Simulation summary

Cd2HgZnSe4 (P-4m2) | Stillinger-Weber (force field) | shear modulus (Hill average): 26.76 GPa | Young's modulus (Hill average): 69.25 GPa | elastic constant C11: 98.62 GPa | elastic constant C12: 30.74 GPa | elastic constant C13: 40.47 GPa | elastic constant C33: 82.97 GPa
Mo2VZr2 (R-3m) | PET-MAD-S 1.6 (machine-learned potential) | shear modulus (Hill average): 33.63 GPa | Young's modulus (Hill average): 93.20 GPa | elastic constant C11: 177.9 GPa | elastic constant C12: 115.8 GPa | elastic constant C13: 110.1 GPa | elastic constant C33: 193.5 GPa
BaCu2SiSe2Te2 (C2) | PET-OMat-S (machine-learned potential) | shear modulus (Hill average): 13.82 GPa | Young's modulus (Hill average): 35.93 GPa | Poisson's ratio (Hill average): 0.300 | longitudinal speed of sound in a polycrystal: 3.045 km/s | transverse speed of sound in a polycrystal: 1.627 km/s | elastic Debye temperature: 178.1 K
Hg2Cd4STe5 (P3m1) | Stillinger-Weber (force field) | shear modulus (Hill average): 19.37 GPa | Young's modulus (Hill average): 50.92 GPa | elastic constant C11: 74.72 GPa | elastic constant C12: 33.65 GPa | elastic constant C13: 29.73 GPa | elastic constant C33: 75.79 GPa
ZnNb2Ta3 (P4/mmm) | SevenNet-l3i5 (machine-learned potential) | shear modulus (Hill average): 26.65 GPa | Young's modulus (Hill average): 76.12 GPa | elastic constant C11: 210.1 GPa | elastic constant C12: 163.8 GPa | elastic constant C13: 163.0 GPa | elastic constant C33: 193.4 GPa
Ga2NbTi (P4/mmm) | PET-OMAD-S (machine-learned potential) | shear modulus (Hill average): 58.62 GPa | Young's modulus (Hill average): 152.8 GPa | elastic constant C11: 156.1 GPa | elastic constant C12: 125.3 GPa | elastic constant C13: 97.67 GPa | elastic constant C33: 216.3 GPa
ordered PbGe0.5Sn0.5 (Pmm2) | PET-OMAD-S (machine-learned potential) | shear modulus (Hill average): 12.70 GPa | Young's modulus (Hill average): 34.16 GPa | Poisson's ratio (Hill average): 0.345 | longitudinal speed of sound in a polycrystal: 2.723 km/s | transverse speed of sound in a polycrystal: 1.326 km/s | elastic Debye temperature: 135.8 K
B2CS (I-42d) | PET-OMat-S (machine-learned potential) | shear modulus (Hill average): 210.7 GPa | Young's modulus (Hill average): 477.2 GPa | elastic constant C11: 461.0 GPa | elastic constant C12: 81.79 GPa | elastic constant C13: 91.55 GPa | elastic constant C33: 498.6 GPa
CaNaAsO4 (I-4) | GGA-PBEsol | shear modulus (Hill average): 11.14 GPa | Young's modulus (Hill average): 30.44 GPa | elastic constant C11: 63.73 GPa | elastic constant C12: 34.81 GPa | elastic constant C13: 30.08 GPa
ordered BaSe0.75Te0.25 (I4/mmm) | PET-MAD-S 1.6+D3(BJ) (machine-learned potential) | shear modulus (Hill average): 23.66 GPa | Young's modulus (Hill average): 58.87 GPa | elastic constant C11: 89.71 GPa | elastic constant C12: 12.25 GPa | elastic constant C13: 12.48 GPa | elastic constant C33: 91.42 GPa
PNO2F6 (C2/m) | SevenNet-l3i5+D3(BJ) (machine-learned potential) (remark: doubtful: it relaxed to a cell whose proportions differ from the given one's by over 8%) | shear modulus (Hill average): 8.52 GPa | Young's modulus (Hill average): 22.44 GPa | Poisson's ratio (Hill average): 0.317
wurtzite ZnSe (P63mc) | GGA-PBEsol | shear modulus (Hill average): 28.11 GPa | Young's modulus (Hill average): 73.79 GPa | elastic constant C11: 105.8 GPa | elastic constant C12: 50.57 GPa | elastic constant C13: 38.27 GPa [experiment: ZnSe (F-43m): shear modulus = 28.9 GPa (polycrystal, ultrasonic pulse-echo overlap); ZnSe (cubic, F-43m): Young's modulus = 67.2 GPa]
ordered CdS0.25Se0.5Te0.25 (R3m) | Stillinger-Weber (force field) | shear modulus (Hill average): 28.38 GPa | Young's modulus (Hill average): 71.79 GPa | elastic constant C11: 88.69 GPa | elastic constant C12: 31.55 GPa | elastic constant C13: 30.00 GPa | elastic constant C33: 97.88 GPa
TiLi3NaS4 (P-43m) | PET-OMat-S (machine-learned potential) | shear modulus (Hill average): 9.21 GPa | Young's modulus (Hill average): 24.39 GPa | elastic constant C11: 46.80 GPa | elastic constant C12: 11.37 GPa | elastic constant C44: 5.75 GPa | Poisson's ratio (Hill average): 0.325
Na2Mg2AsBi (P4mm) | GGA-PBEsol | shear modulus (Hill average): 17.33 GPa | Young's modulus (Hill average): 43.56 GPa | elastic constant C11: 67.56 GPa | elastic constant C12: 6.72 GPa | elastic constant C13: 16.36 GPa
LiScSTe (Cc) | GGA-PBEsol | shear modulus (Hill average): 7.04 GPa | Young's modulus (Hill average): 19.63 GPa | Poisson's ratio (Hill average): 0.393 | longitudinal speed of sound in a polycrystal: 3.504 km/s | transverse speed of sound in a polycrystal: 1.470 km/s
InGa2PBi2 (I-4m2) | PET-OMat-S (machine-learned potential) | shear modulus (Hill average): 16.48 GPa | Young's modulus (Hill average): 43.36 GPa | elastic constant C11: 60.18 GPa | elastic constant C12: 24.54 GPa | elastic constant C13: 32.74 GPa | elastic constant C33: 52.11 GPa
Ba4AsBiO (I4mm) | PET-OMAD-S (machine-learned potential) | shear modulus (Hill average): 15.40 GPa | Young's modulus (Hill average): 39.88 GPa | elastic constant C11: 47.25 GPa | elastic constant C12: 28.95 GPa | elastic constant C13: 19.77 GPa | elastic constant C33: 60.07 GPa
NiZr2P (Amm2) | PET-OMat-S (machine-learned potential) | shear modulus (Hill average): 74.53 GPa | Young's modulus (Hill average): 191.8 GPa | Poisson's ratio (Hill average): 0.287 | longitudinal speed of sound in a polycrystal: 6.073 km/s | transverse speed of sound in a polycrystal: 3.321 km/s | elastic Debye temperature: 431.2 K
Zr3HfCN2 (Imm2) | MACE-MPA-0 (machine-learned potential) | shear modulus (Hill average): 122.3 GPa | Young's modulus (Hill average): 306.5 GPa | Poisson's ratio (Hill average): 0.254 | longitudinal speed of sound in a polycrystal: 6.667 km/s | transverse speed of sound in a polycrystal: 3.831 km/s | elastic Debye temperature: 525.4 K
CuAu3La2 (Pmm2) | MACE-MPA-0 (machine-learned potential) | shear modulus (Hill average): 14.52 GPa | Young's modulus (Hill average): 40.85 GPa | Poisson's ratio (Hill average): 0.406 | longitudinal speed of sound in a polycrystal: 2.917 km/s | transverse speed of sound in a polycrystal: 1.159 km/s | elastic Debye temperature: 135.8 K
AlCdSbS (R3m) | LDA | shear modulus (Hill average): 25.24 GPa | Young's modulus (Hill average): 66.37 GPa | elastic constant C11: 99.48 GPa | elastic constant C12: 41.00 GPa | elastic constant C13: 36.74 GPa | elastic constant C33: 109.1 GPa
Sr2SiO4 (P21/m) | MACE-MPA-0 (machine-learned potential) | shear modulus (Hill average): 21.50 GPa | Young's modulus (Hill average): 57.44 GPa | Poisson's ratio (Hill average): 0.336 | longitudinal speed of sound in a polycrystal: 4.612 km/s | transverse speed of sound in a polycrystal: 2.292 km/s | elastic Debye temperature: 307.2 K
HfP2O6F2 (P-3m1) | SevenNet-l3i5+D3(BJ) (machine-learned potential) | shear modulus (Hill average): 28.47 GPa | Young's modulus (Hill average): 67.81 GPa | elastic constant C11: 158.7 GPa | elastic constant C12: 53.75 GPa | elastic constant C13: 14.39 GPa | elastic constant C33: 17.70 GPa